Calculated properties

At the r2SCAN+rVV10 level, WVS2Se2 (P-6m2, no. 187) shows a magnetic moment per atom of 0.17 μ_B/atom.
At the HSEsol level, Cu2Br3 (R-3c, no. 167) shows a calculated bandgap of 0.00 eV.
At the HSE level, BaSrW2O8 (I-4, no. 82) shows a calculated minimum direct energy gap of 5.931 eV.
At the GGA-PBE level, ZrTiGe2 (Pmmn, no. 59) shows a ΔEf of -0.54 eV/atom.
As measured, unstrained Ti2N (I41/amd) has a volume of 12.58 Å³/atom (diffraction). At the GGA-PBE level, delta′-Ti2N (I41/amd) (-1.6% biaxial strain in the (001) plane) shows an average volume per atom of 12.4 Å³/atom.
At the GGA-PBE level, LaYAl2O6 (R32, no. 155) ((0001) plane strained biaxially by +2.4%) shows a calculated bandgap of 4.43 eV.
At the LDA level, MgZn5O6 (P31m, no. 157) shows a directional harmonic mean hole mass ⟨1/mh*⟩⁻¹ of 0.564 m0.
According to GGA-PBEsol, B2 MnAu (Pm-3m, no. 221) has a magnetic moment per atom of 0.00 μ_B/atom.
In experiments on Ta (Im-3m), the bulk modulus is 193 GPa. At the PW91 level, bcc Ta shows a compression modulus of 197 GPa.
According to PET-OMAD-S (machine-learned potential), SnGe (Imm2, no. 44) (+3.6% axial strain in the [010] direction) has an average volume per atom of 29.0 Å³/atom.
In the lab, Se (P3121) shows a volume of 26.10 Å³/atom (diffraction). According to r2SCAN+rVV10, trigonal Se (P3121) has an average volume per atom of 26.8 Å³/atom.
According to EAM (force field), W3Ag (R-3m, no. 166) has a compression modulus of 260 GPa.
At the PET-OMAD-S (machine-learned potential) level, Ga2NP (P-4m2, no. 115) shows an elastic stiffness coefficient c44 of 78.57 GPa.
At the r²SCAN level, skutterudite IrSb3 (-0.8% axial strain in the [111] direction) shows a calculated minimum direct energy gap of 0.351 eV.
According to GFN1-xTB (tight binding), GeSi3 (Pmc21) (+4.5% shear strain between [001] and [100]) has an energy relative to the unstrained structure of 4.572 meV atom⁻¹ and a shear stress τ of 1.433 GPa.
At the PET-OMat-S (machine-learned potential) level, Y3AlIn2N6 (P31m, no. 157) shows a GH of 45.03 GPa, a modulus of elasticity (Hill average) of 119.8 GPa, an elastic stiffness coefficient c11 of 190.0 GPa, an elastic stiffness coefficient c12 of 92.08 GPa, an elastic stiffness coefficient c13 of 93.77 GPa and an elastic stiffness coefficient c33 of 136.5 GPa.